| crystal | symmetry | case | functional | remark | result | observed |
|---|---|---|---|---|---|---|
| MgY2Ag | P4/mmm | - | OFR2 | - | electronic DOS in a window of about ±0.2 eV centered on the Fermi energy 0.968 states/eV per atom; average electron speed at the Fermi level 2.724 10⁵ m/s | - |
| Lu3IrO | R-3c | - | MS1 | - | electronic DOS in a window of about ±0.2 eV centered on the Fermi energy 0.842 states/eV per atom | - |
| Ti2SnN | P63/mmc | - | SCAN | - | electronic DOS in a window of about ±0.2 eV centered on the Fermi energy 0.726 states/eV per atom | - |
| CuZn | Pmmn | - | hybrid DFT (HSE06) | doubtful: it relaxed to a cell whose proportions differ from the given one's by over 8% | electronic DOS in a window of about ±0.2 eV centered on the Fermi energy 0.204 states/eV per atom; average electron speed at the Fermi level 14.02 10⁵ m/s | - |
| AgMnS2 | P63/mmc | - | v2-sregTM | - | electronic DOS in a window of about ±0.2 eV centered on the Fermi energy 0.391 states/eV per atom; spin polarisation in the vicinity of the Fermi level -61.85 %; maximum local spin moment 2.019 μ_B | - |
| Rh8Ga | I4/mmm | on the lattice of Mn8Ga | optPBE-vdW | - | electronic DOS in a window of about ±0.2 eV centered on the Fermi energy 1.107 states/eV per atom | - |
| Y2Sc2O | P4/mmm | at 6 GPa | DFT (PBEsol) | - | electronic DOS in a window of about ±0.2 eV centered on the Fermi energy 0.988 states/eV per atom | - |
| CaMn2P2 | I4/mmm | -0.5% biaxial strain in the (001) plane | DFT (r2SCAN) | - | electronic DOS in a window of about ±0.2 eV centered on the Fermi energy 0.473 states/eV per atom; spin polarisation in the vicinity of the Fermi level -39.90 %; maximum local spin moment 1.567 μ_B | CaMn2P2 (P-3m1): ordered moment = 4.2 μB (for Mn, give or take 0.5, at a low temperature, by neutron diffraction, on a single crystal) |
| AuAg4CuSn4 | Pm | +1% biaxial strain in the (100) plane | DFT (r2SCAN) | - | electronic DOS in a window of about ±0.2 eV centered on the Fermi energy 0.295 states/eV per atom | - |
| IrSn2 | Fm-3m | - | rev-vdW-DF2 | - | electronic DOS in a window of about ±0.2 eV centered on the Fermi energy 0.463 states/eV per atom; average electron speed at the Fermi level 7.203 10⁵ m/s | - |
| CrRhNi6 | Fmmm | - | GAM | - | electronic DOS in a window of about ±0.2 eV centered on the Fermi energy 1.772 states/eV per atom; spin polarisation in the vicinity of the Fermi level -18.48 %; maximum local spin moment 2.184 μ_B | - |
| CsKAl2Pb2 | P4mm | on the lattice of CsKIn2Pb2 | TPSS | - | electronic DOS in a window of about ±0.2 eV centered on the Fermi energy 0.386 states/eV per atom | - |
| Sc6RuSe2 | P-62m | - | hybrid DFT (HSE06) | - | electronic DOS in a window of about ±0.2 eV centered on the Fermi energy 0.558 states/eV per atom | - |
| Ta3PdNi2 | P4/mmm | - | optB88-vdW | doubtful | electronic DOS in a window of about ±0.2 eV centered on the Fermi energy 0.961 states/eV per atom | - |
| Au2Ag6Bi | Immm | +2.25% shear strain between [100] and [001] | r²SCAN+SOC | doubtful | electronic DOS in a window of about ±0.2 eV centered on the Fermi energy 0.252 states/eV per atom | - |
| palladium diselenide | Pnnm | - | rMS-RPBEl | - | electronic DOS in a window of about ±0.2 eV centered on the Fermi energy 0.474 states/eV per atom | - |
| Mg2LaSi2 | P4/mmm | - | hybrid DFT (HSE06) | - | electronic DOS in a window of about ±0.2 eV centered on the Fermi energy 0.244 states/eV per atom | - |
| BaBiN3 | Pm-3m | - | TM | - | electronic DOS in a window of about ±0.2 eV centered on the Fermi energy 1.142 states/eV per atom | - |
| Ti3Pd5 | P4/mmm | +1.2% uniaxial strain along [100] | DFT (PBEsol) | - | electronic DOS in a window of about ±0.2 eV centered on the Fermi energy 0.675 states/eV per atom; elastic strain energy 0.297 meV atom⁻¹; uniaxial stress (+ tensile, − compressive) 0.504 GPa | - |
| Pd2Co3In2 | C2/m | - | DFT-LDA | - | electronic DOS in a window of about ±0.2 eV centered on the Fermi energy 1.131 states/eV per atom; spin polarisation in the vicinity of the Fermi level -60.93 %; maximum local spin moment 1.400 μ_B | - |
| Ni5AlSe2 | I4/mmm | +2.25% biaxial strain in the (001) plane | HSE06+D3(BJ) | - | electronic DOS in a window of about ±0.2 eV centered on the Fermi energy 0.286 states/eV per atom | - |
| Hf6AlGaN2 | Amm2 | +1.6% uniaxial strain along [001] | BEEF-vdW | - | electronic DOS in a window of about ±0.2 eV centered on the Fermi energy 0.495 states/eV per atom; elastic strain energy 2.160 meV atom⁻¹; uniaxial stress (+ tensile, − compressive) 2.576 GPa | - |
| CuCo2Sn2 | Pmma | - | mBEEF | doubtful: the run may have ended in a false, metastable or unconverged electronic or spin state | electronic DOS in a window of about ±0.2 eV centered on the Fermi energy 0.461 states/eV per atom; spin polarisation in the vicinity of the Fermi level -19.74 %; maximum local spin moment 1.117 μ_B | - |
| 1T'-tantalum ditelluride | - | +3% biaxial strain in the (100) plane | MS-PBEl | - | electronic DOS in a window of about ±0.2 eV centered on the Fermi energy 0.397 states/eV per atom | - |